First-principles data

According to PET-OMat-S+D3(BJ) (machine-learned potential), stannite copper cadmium germanium selenide (+1.6% [100] uniaxial strain) (remark: without LO-TO splitting) has a maximum zone-center phonon frequency (no LO-TO splitting) of 265 1/cm. Measurements on unstrained Cu2CdGeSe4 (Pmn21) find a highest zone-centre phonon of 277 cm⁻¹ (powder, 295 K, micro-Raman).
According to r2SCAN, 21R-carborundum (R3m) (remark: without LO-TO splitting) has a maximum zone-center phonon frequency (no LO-TO splitting) of 961 1/cm. Experimentally, SiC (3-layer polytype, F-43m) has a highest zone-centre phonon of 795 cm⁻¹ (Raman).
At the PBEsol level, LaAgGa2Al (I-4m2) (remark: without LO-TO splitting) shows a maximum zone-center phonon frequency (no LO-TO splitting) of 263 1/cm.
According to MACE-MPA-0 (machine-learned potential), cubic LiCs2Sb (F-43m) (remark: without LO-TO splitting) has a maximum zone-center phonon frequency (no LO-TO splitting) of 137 1/cm.
According to MACE-MPA-0 (machine-learned potential), triclinic CsSeO4 (P-1) (remark: without LO-TO splitting) has a maximum zone-center phonon frequency (no LO-TO splitting) of 853 1/cm.
At the PBEsol level, Cu2SiS2Te (Imm2) (at 16 GPa) (remark: without LO-TO splitting) shows a maximum zone-center phonon frequency (no LO-TO splitting) of 603 1/cm.
According to PET-OMat-S (machine-learned potential), tetragonal GaAl3Co4Ge4 (I4mm) (remark: without LO-TO splitting) has a maximum zone-center phonon frequency (no LO-TO splitting) of 347 1/cm.
At the r2SCAN level, monoclinic CdLiKS2 (P2/c) (remark: without LO-TO splitting) shows a maximum zone-center phonon frequency (no LO-TO splitting) of 639 1/cm.
At the PBEsol level, CsLi2CeCl6 (R-3) (remark: without LO-TO splitting) shows a maximum zone-center phonon frequency (no LO-TO splitting) of 297 1/cm.
According to PBEsol, GeS2 (I-42d) (-1.2% biaxial strain in the (110) plane) (remark: without LO-TO splitting) has a maximum zone-center phonon frequency (no LO-TO splitting) of 400 1/cm.
According to PBEsol, cubic OsYNaH6 (F-43m) (pressure: 4 GPa) (remark: without LO-TO splitting) has a maximum zone-center phonon frequency (no LO-TO splitting) of 1981 1/cm.
At the PET-OMAD-S (machine-learned potential) level, Sc3SiTe2 (Immm) (remark: without LO-TO splitting) shows a maximum zone-center phonon frequency (no LO-TO splitting) of 346 1/cm.
According to r2SCAN+D3(BJ)-ATM, tetragonal PdCs2H4 (P42/mnm) (+3.6% [001] uniaxial strain) (remark: without LO-TO splitting) has a maximum zone-center phonon frequency (no LO-TO splitting) of 1871 1/cm.
At the MACE-MPA-0 (machine-learned potential) level, Mg2CdZnS4 (P-4m2) (remark: without LO-TO splitting) shows a maximum zone-center phonon frequency (no LO-TO splitting) of 383 1/cm.
At the r2SCAN level, NaAgCdGeSe4 (I-4) (-0.5% uniaxial strain along [100]) (remark: without LO-TO splitting) shows a maximum zone-center phonon frequency (no LO-TO splitting) of 273 1/cm.
According to r2SCAN, tetragonal Li2RbCsTe2 (P4mm) (at the lattice parameters of CsRbLi2Se2) (remark: without LO-TO splitting) has a maximum zone-center phonon frequency (no LO-TO splitting) of 373 1/cm.
At the r2SCAN+rVV10 level, HfMoSe3Te (P3m1) (remark: without LO-TO splitting) shows a maximum zone-center phonon frequency (no LO-TO splitting) of 302 1/cm.
At the r2SCAN level, cubic AlZnAgSc (F-43m) (+3% biaxial (001) strain at constant perpendicular cell length) (remark: without LO-TO splitting) shows a maximum zone-center phonon frequency (no LO-TO splitting) of 224 1/cm.
According to rVV10, BiSb3STe5 (Pm) (+2.4% uniaxial strain along [001]) (remark: doubtful: differences from other cells or methods may come from unequal k-meshes, smearings or other settings; without LO-TO splitting) has a maximum zone-center phonon frequency (no LO-TO splitting) of 166 1/cm.
According to HSE06, hexagonal MoMgN2 (P63/mmc) (remark: without LO-TO splitting) has a maximum zone-center phonon frequency (no LO-TO splitting) of 821 1/cm.
According to r2SCAN, Cd4S3Te (P-4m2) (remark: without LO-TO splitting) has a maximum zone-center phonon frequency (no LO-TO splitting) of 273 1/cm.
At the PBEsol level, tetragonal CuNiHf4 (P4/mmm) (remark: without LO-TO splitting) shows a maximum zone-center phonon frequency (no LO-TO splitting) of 170 1/cm.
At the r2SCAN+rVV10 level, LiF (I4/mmm) (remark: without LO-TO splitting) shows a maximum zone-center phonon frequency (no LO-TO splitting) of 476 1/cm. In the lab, LiF (Fm-3m) shows a highest zone-centre phonon of 305.2 cm⁻¹.
According to HSE06, monoclinic LiMnO2 (C2/m) (remark: not the ground state; without LO-TO splitting) has a maximum zone-center phonon frequency (no LO-TO splitting) of 634 1/cm. Experimentally, LiMnO2 (Pmmn) has a highest zone-centre phonon of 657 cm⁻¹ (powder, Raman).